Q: What does HISS+SOC give for the CdHg₂ZnS₄ (1 0 0) surface [#121] (film 8.6 angstroms in thickness)?
A: The theoretical band gap is 2.29 eV.

Q: What does r2SCAN meta-GGA give for the neutral Se vacancy in a sheet of CaMgP₂Se₆ (30-atom host supercell) (remark: doubtful)?
A: The ionization energy is 6.51 eV.

Task: estimate the PET-OMAD-S+D3(BJ) (machine-learned potential) result for Bi₂Sb₂S₃Te₃ [#6].
Answer: bulk modulus 38 GPa

Q: What does optB88-vdW give for Sr2Pd4AuGa3 [P-4m2] (remark: doubtful: it includes the strain energy of another functional's geometry)?
A: The formation energy is -0.71 eV per atom.

Q: What does DFT-LDA give for a sheet of TiS₂ (titanium disulfide) [#186] (layer count 3)?
A: The theoretical band gap is 0.00 eV.
When TiS2 (P-3m1) is measured, the band gap is 1.0 eV (film, 1 layer, ARPES).

Q: What does HSE12s give for Ni₂In₃ [#164]?
A: The density of states within about 0.4 eV of the Fermi level is 0.270 states/eV per atom.

Q: What does HSE06 hybrid DFT give for the (11-20) surface of Hf4Sb2AsP [P-3m1] (3.8 Å film) (remark: doubtful)?
A: The work function is 4.52 eV.

Task: estimate the r2SCAN meta-GGA result for ordered Si₀.₅Ge₀.₅ [#160].
Answer: lattice constant a 3.924 Å and lattice constant c 76.85 Å

Task: estimate the r2SCAN meta-GGA result for hexagonal HoH₃O₃.
Answer: volume 8.5 Å³ per atom
As measured, HoH3O3 (P63/m) has a volume of 8.63 Å³/atom (diffraction).

Task: estimate the PET-MAD-S 1.6 (machine-learned potential) result for Y₂Ga₆As₇N [#38].
Answer: volume 21.9 Å³ per atom

Task: estimate the HSE06 hybrid DFT result for the neutral Hf vacancy (next to 5 S and 1 Se) in a sheet of Hf₃S₃Se₂Te (27-atom host supercell).
Answer: height between the outermost atoms 3.643 Å, mean outward shift of the defect site's first shell of neighbours 0.311 Å and largest shift of a host atom 1.074 Å

Task: estimate the r2SCAN meta-GGA result for the PdAgZnIn (1 1 0) surface [#216] (film 6.8 angstroms in thickness).
Answer: density of states within about 0.2 eV of the Fermi level 0.406 states/eV per atom

Task: estimate the HSE06 hybrid DFT result for HfTe₃Se [#40].
Answer: theoretical band gap 0.00 eV

Q: What does rVV10 give for TaNb3Se8 [P-3m1]?
A: The density of states within about 0.4 eV of the Fermi level is 0.575 states/eV per atom and the energy of mixing from TaSe2 and NbSe2 in the P-3m1 structure is -1.564 meV/atom.

Q: What does r2SCAN meta-GGA give for a (110) film of Ti₄IrCu (approximately 8 Å thick, with Ag on the outermost Cu sites)?
A: The density of states within about 0.2 eV of the Fermi level is 0.832 states/eV per atom, the spin polarisation near the Fermi level is 9.64 % and the largest spin moment on one atom is 1.115 μB.

Q: What does DFT-LDA give for Bi incorporated on the Se sublattice (site 2 of 6) in ordered In₁.₅Al₀.₅Se₃ [#8] (1/18 substitution) (remark: doubtful: it includes the strain energy of another functional's geometry)?
A: The substitution energy is 1.25 eV.